{"compound": "distorted inverse spinel lithium copper vanadate", "method": "LDA", "lattice constant a [Å]": 5.586, "lattice constant b [Å]": 5.645, "lattice constant c [Å]": 8.517, "experiment": "a = 5.645, b = 5.8, c = 8.747 Å (X-ray diffraction, on the paper's own axes)"}
{"compound": "Ta₂Rb₃AsS₁₁", "space_group": "Cc", "system": "geometry optimized at the r²SCAN+rVV10 level", "method": "DD-RSH-CAM with spin-orbit coupling", "computed band gap [eV]": 3.44, "experiment": "optical gap = 2.21 eV (powder, electronic absorption spectroscopy)"}
{"compound": "alpha-cobalt(II) iodide", "space_group": "P3̄m1", "method": "revTPSS", "remark": "it relaxed far from the starting structure", "volume [Å³ per atom]": 38.5}
{"compound": "ZrTe₃O₈", "space_group": "Ia3̄", "method": "BLYP", "formation energy [eV per atom]": -1.63}
{"compound": "manganese germanium diphosphide chalcopyrite", "method": "r2SCAN", "remark": "in its own antiferromagnetic order", "net magnetic moment [μB per atom]": 0.00}
{"compound": "AlTa₂C MAX phase", "space_group": "P6₃/mmc", "method": "optB88-vdW", "remark": "without LO-TO splitting", "highest zone-center phonon frequency [cm⁻¹]": 652}
{"compound": "wurtzite MgTe", "space_group": "P63mc", "method": "HSE06", "formation energy [eV per atom]": -1.04, "experiment": "formation enthalpy = -209.2 kJ/mol (wurtzite, 298 K)"}
{"compound": "Ba2YbTaO6", "space_group": "Fm-3m", "method": "RPBE", "lattice constant a [Å]": 8.549, "experiment": "a = 8.39 Å (diffraction)"}
{"compound": "rubidium carbonate (Rb₂CO₃)", "space_group": "P2₁/c", "method": "r2SCAN+D4", "volume [Å³ per atom]": 17.6, "experiment": "volume = 17.97 Å³/atom (diffraction)"}
{"compound": "RbScSe₂O₆", "space_group": "P6₃mc", "method": "PBE+D3", "lattice constant a [Å]": 5.652, "lattice constant c [Å]": 12.123, "experiment": "a = 5.593, c = 12.233 Å (298 K, diffraction)"}
{"compound": "erbium phosphate (ErPO₄)", "space_group": "I4₁/amd", "method": "r2SCAN+D3", "formation energy [eV per atom]": -3.37, "experiment": "formation enthalpy = -1985 kJ/mol, or -3.429 eV/atom (powder, 298 K, oxide-melt drop solution calorimetry)"}
{"compound": "corundum-type Ti2O3", "space_group": "R-3c", "method": "rVV10", "formation energy [eV per atom]": -3.10, "experiment": "formation enthalpy = -1520.9 kJ/mol (β, 298 K)"}
{"compound": "iron(II) bromide (FeBr₂)", "space_group": "P3̄m1", "method": "PBE+D3", "remark": "D3 may have made this false; in its own antiferromagnetic order", "net magnetic moment [μB per atom]": 0.00, "experiment": "saturation moment per atom = 1.416 μB (in a saturating field, 4.2 K, magnetization above the metamagnetic transition at 3.15 T)"}
{"compound": "WCl4", "space_group": "C2/m", "method": "BLYP", "computed band gap [eV]": 0.38}
{"compound": "vacancy-ordered double perovskite cesium tellurium iodide", "method": "B3LYP", "computed band gap [eV]": 2.58, "experiment": "band gap = 1.5 eV (powder, 300 K, UV-vis absorption)"}
{"compound": "rock-salt rubidium chloride", "space_group": "Fm3̄m", "method": "revPBE", "longitudinal speed of sound [km/s]": 2.83, "transverse speed of sound [km/s]": 1.63, "Debye temperature [K]": 155, "experiment": "longitudinal speed of sound = 3.08 km/s (298 K), transverse speed of sound = 1.62 km/s (B1, polycrystal), Debye temperature = 165 K (calorimetric, low-temperature limit)"}
{"compound": "tetragonal zirconia", "method": "PBEsol", "electronic permittivity": 5.59, "experiment": "electronic permittivity = 4.9 (tetragonal, average over directions)"}
{"compound": "cubic gadolinium oxide", "method": "B3LYP", "computed least direct gap [eV]": 5.48, "experiment": "Gd2O3 (C2/m): optical gap = 5.1 eV (roughly, at an unstated temperature, by electron energy-loss spectroscopy, on a thinned polycrystal)"}
{"compound": "dimolybdenum nitride (Mo₂N)", "space_group": "I4₁/amd", "method": "LDA", "formation energy [eV per atom]": -0.55, "experiment": "formation enthalpy = -81.89 kJ/mol (powder, 298 K, combustion calorimetry)"}
{"compound": "AgAsSe₂", "space_group": "R3̄m", "method": "vdW-DF3-opt2", "lattice constant a [Å]": 3.904, "lattice constant c [Å]": 19.364, "experiment": "a = 3.915, c = 20.376 Å (diffraction)"}
{"compound": "L21 AlZrPd₂", "method": "vdW-DF3-opt2", "formation energy [eV per atom]": -0.82}
{"compound": "CuBaB₂O₅", "space_group": "C2", "method": "HSE06+D3", "formation energy [eV per atom]": -2.36}
{"compound": "MnP-type palladium monogermanide", "space_group": "Pnma", "method": "BEEF-vdW, with its ensemble's spread", "formation energy [eV per atom]": -0.39}
{"compound": "anosovite-type tantalum(V) nitride", "method": "BEEF-vdW", "remark": "without LO-TO splitting", "highest zone-center phonon frequency [cm⁻¹]": 865, "experiment": "Ta3N5 (orthorhombic Ta3N5, Cmcm): highest zone-centre phonon = 910 cm⁻¹ (film, 300 K, Raman spectroscopy)"}
{"compound": "Er3Al5O12", "space_group": "Ia-3d", "method": "RPBE", "formation energy [eV per atom]": -3.08}
{"compound": "ZnTmCsTe₃", "space_group": "Cmcm", "system": "geometry optimized at the r²SCAN+rVV10 level", "method": "G0W0 and the Wannier-Mott model, for the lowest exciton, which may be dark or indirect", "remark": "with the binding by the Wannier–Mott model; 4f levels left out", "computed optical gap [eV]": 2.66}
{"compound": "manganese tetraboride (MnB₄)", "space_group": "P2₁/c", "method": "HSE06+D3", "spin moment of Mn [μB]": 0.83}
{"compound": "Mn₃Sm₂Sb₄S₁₂", "space_group": "C2/m", "method": "RPBE", "remark": "4f levels left out", "computed least direct gap [eV]": 1.28, "experiment": "optical gap = 1.5 eV"}
{"compound": "magnesium oxide (MgO)", "space_group": "Fm3̄m", "method": "r2SCAN+D3", "remark": "of the electrons alone, at long wavelengths", "refractive index": 1.73, "birefringence": 0.000, "experiment": "refractive index = 1.735 (periclase, at 589 nm)"}
{"compound": "Fe2As", "space_group": "P4/nmm", "method": "rVV10", "longitudinal speed of sound [km/s]": 4.82, "transverse speed of sound [km/s]": 2.13, "Debye temperature [K]": 298, "experiment": "Debye temperature = 296 K (polycrystal, calorimetric, low-temperature specific heat)"}
{"compound": "lacunar spinel V₄GaSe₈", "space_group": "F4̄3m", "method": "OFR2", "net magnetic moment [μB per atom]": 0.38, "experiment": "V4GaSe8 (rhombohedral distorted lacunar spinel, R3m): saturation moment per atom = 0.06538 μB (1.8 K, SQUID magnetometry)"}
{"compound": "tetrapotassium hexaniobate (K₄Nb₆O₁₇)", "space_group": "Pna2₁", "method": "PBE", "formation energy [eV per atom]": -2.59}